Q: What does r2SCAN meta-GGA give for orthorhombic InAlN2 (Pna21)?
A: The atomic volume is 12.7 Å³ per atom.

Task: estimate the DFT-LDA result for InAl4P5 (R3m) (-3% uniaxial strain along [0001]).
Answer: theoretical bandgap energy 1.09 eV

Task: estimate the PBE+D3(BJ) result for TiSeTe (P-6m2).
Answer: E_f -0.77 eV/atom

Task: estimate the GGA-PBE result for KAu3O2 (P-3m1) (on the lattice of RbAu3O2).
Answer: lowest Γ-point phonon frequency excluding acoustic modes (imaginary reported as negative) -28.39 1/cm

Q: What does r2SCAN meta-GGA give for rhombohedral Ag3Zn2 (R-3m) (remark: doubtful)?
A: The DOS near EF (about ±0.2 eV) is 0.249 states/eV per atom.

Q: What does B3LYP give for monoclinic K4TiCO6 (C2)?
A: The theoretical bandgap energy is 5.61 eV.

Task: estimate the DFT-LDA result for orthorhombic Re2Se3Te (Pmn21).
Answer: theoretical bandgap energy 0.00 eV

Task: estimate the PW91 result for NiO (R-3m).
Answer: theoretical bandgap energy 0.95 eV
Measurements on NiO (R-3m) find a band gap of 4.0 eV (powder, O K-edge x-ray emission and absorption).